First-principles data

Calculations on Sc3Cu (space group Pnma) with r²SCAN yield a lattice parameter a of 6.248 Å, a b-axis lattice constant of 8.813 Å and a c-axis length of 6.073 Å. With r2SCAN+rVV10, we obtain for the (010) surface of HgZn4SeTe4 (space group Cm) (6.4 Å film) a computed band-gap energy of 1.95 eV. With HSE06, we obtain for a neutral Cd vacancy in CdHg2Te3 (space group Pmm2) (24-atom cell) a computed largest gap near EF of 0.545 eV and a computed highest occupied to lowest unoccupied eigenvalue gap of 0.000 eV. With r²SCAN, we obtain for a (10-11) film of CoNi2Al2 (about 9 Å thick (on the ordered crystal's own axes), with Si for the outermost Al) a DOS within ~0.2 eV of EF of 0.672 states/eV per atom, a spin polarization near the Fermi level of -32.82 % and a largest atomic spin magnetic moment of 0.974 μ_B. Calculations on a nanosheet of 4H-AgI (2 ML) with rVV10 yield a cleavage energy of 0.31 J/m². Calculations on the (010) face of orthorhombic TaNb2Mo3 (space group Cmmm) (thickness t = 4.6 Å) with r2SCAN+rVV10 yield a DOS within ~0.2 eV of EF of 1.239 states/eV per atom. Calculations on As substituting for Ni (site 2 of 3) in Ba6Ni5O15 (space group R32) (1 in 5) with r²SCAN (remark: doubtful) yield an energy of substitution of -1.76 eV. With r2SCAN+SOC, we obtain for the (11-20) face of rhombohedral MgHfAs2 (space group R3m) (thickness t = 3.8 Å) an electron affinity of 4.37 eV. Calculations on monoclinic PbTiO3 (space group P21/m) with SevenNet-0+D3(BJ) (machine-learned potential) yield a volume per atom of 13.7 A^3/atom. As measured, PbTiO3 (P4mm) has a volume of 12.66 Å³/atom (90 K, diffraction). With AM05, we obtain for the (001) surface of MnAu8Cu2 (space group C2/m) (12.1 Å film) a workfunction of 4.38 eV. Calculations on the (11-20) face of trigonal Ti3Cu4Al2 (space group P-3m1) (thickness t = 8.5 Å) with r²SCAN yield a mean distance to the closest neighbouring atom of 2.537 Å, a vertical distance between the film's topmost and bottommost nuclei of 6.504 Å and a closest atom–atom distance of 2.494 Å. Calculations on Sn incorporated on the Al sublattice (Sn_Al) (site 2 of 5) in tetragonal La2AgAl7 (space group P-4m2) (1/28 substitution) with r2SCAN+D3(BJ)-ATM+SOC yield a DOS within ~0.4 eV of EF of 0.360 states/eV per atom. Calculations on tetragonal ZrTiPd (space group P4/mmm) with EAM (force field) (remark: doubtful: it relaxed to a cell whose proportions differ from the given one's by over 8%) yield an elastic stiffness c44 of 67.95 GPa, a VRH Poisson's ratio of 0.413, a longitudinal wave speed cL in a polycrystal of 4.929 km s⁻¹, a polycrystalline transverse sound velocity of 1.898 km s⁻¹ and a Debye temperature from elastic constants of 240.6 K. Calculations on monoclinic ZrWMoS6 (space group Cm) with rVV10 yield a formation energy per atom of -1.06 eV per atom. Calculations on SrRu2GeP (space group I4mm) with r2SCAN+D3(BJ)-ATM yield a formation energy per atom of -0.82 eV per atom. Calculations on Co incorporated on the Sn sublattice (Co_Sn) in stannite Cu2CdSnS4 (1/4 substitution) with MACE-MPA-0 (machine-learned potential) yield an energy of substitution of 0.86 eV.